Benchmark for Na5AuSe12 (P21)

Volume. Calculations give 25.98 Å³/atom with r2SCAN+rVV10. Experiment gives 26.40 Å³/atom (diffraction).